Simulation summary

compound	symmetry	case	measured	method	remark	calculated electronic band gap [eV]
tetragonal lanthanum tantalate	P-4m2	constrained to the LuTaO₄ lattice	-	PBEsol	-	1.5
BaHfO2F2	R3m	-	-	PBEsol	-	4.5
trigonal SnMo₃S₅Se₃	P3m1	ε = -3% along [11-20], all other strain components zero	-	GFN1-xTB (tight binding)	doubtful: it relaxed to a cell whose proportions differ from the given one's by over 8%	0.4
Pb2SnSe3	P-3m1	-	Pb2SnSe3 (alloy, Fm-3m): band gap = 0.1 eV (film, doped, 2 K, infrared Landau-level magneto-spectroscopy)	LAK	-	0.6
monoclinic Ga₂AlP₃O₁₂	C2	uniaxially strained by +3% along [010]	-	HSE06@PBE	-	6.5
monoclinic Mo₂W₂SeTe₇	Pm	-	-	optB88-vdW	-	0.0
cubic magnesium telluride	Fm-3m	+1.5% equibiaxial strain in (001)	unstrained MgTe (phase not stated): band gap = 3.5 eV (approximate)	GW (G0W0 from PBE)	-	1.1
Ta2Si3C5	P3m1	+1.5% uniaxial strain along [0001], other dimensions held	-	PBE	-	0.0
monoclinic WTiZnO₆	Cm	uniaxially strained by -1% along [100]	-	LDA	-	2.6
orthorhombic ZnCd₂MgTe₄	Pmmm	at a pressure of 3 GPa	-	LDA (VWN)	-	0.0
tetragonal AlTi₂La₃O₉	P4/mmm	-	-	HSE06	-	0.0
orthorhombic SnZrPb₂O₆	Pmm2	-	-	PBEsol	-	2.3
In	I-43d	-	In (I4/mmm): band gap = 0 eV (a metal, no gap)	optB88-vdW	-	0.0
TiMnCl₆	-	ultrathin sheet	-	r2SCAN	-	1.1
Ge3Si	P3m1	+2.4% biaxial strain in the (0001) plane	-	r2SCAN	-	0.0
trigonal Nb₄CS₃	P3m1	-	-	PW91	-	0.0